First-principles data

Crystal  Symmetry  Case  lab value  Theory  Remark  Result
Co3N  P6322  -  -  DFT-PBEsol  -  lattice parameter a 4.465 Å; unit-cell edge length c 4.273 Å
intermetallic V2MnPd8  C2/m  -  -  DFT-r2SCAN  -  lattice parameter a 13.89 Å; length of lattice vector b 3.928 Å; unit-cell edge length c 6.166 Å; calculated density 10.35 g cm⁻³; mean NN distance 2.665 Å; angle β between the conventional lattice vectors a and c 105.9 deg
angelellite (Fe4As2O11)  -  manganese on the iron site (MnFe) (site 2 of 2), 1 of 8 replaced  -  DFT-r2SCAN  not the ground state  lattice parameter a 5.043 Å; length of lattice vector b 6.566 Å; unit-cell edge length c 6.600 Å; average bond length at the dopant site (6 nearest neighbors) 2.018 Å; change in cell volume per atom -0.024 %
K2MgH4 (potassium magnesium hydride)  I4/mmm  -  a = 4.036, c = 13.592 Å (diffraction)  DFT-HSE06  -  lattice parameter a 4.019 Å; unit-cell edge length c 13.55 Å; calculated density 1.617 g cm⁻³; mean NN distance 2.231 Å; minimum atomic pair distance r_min 1.999 Å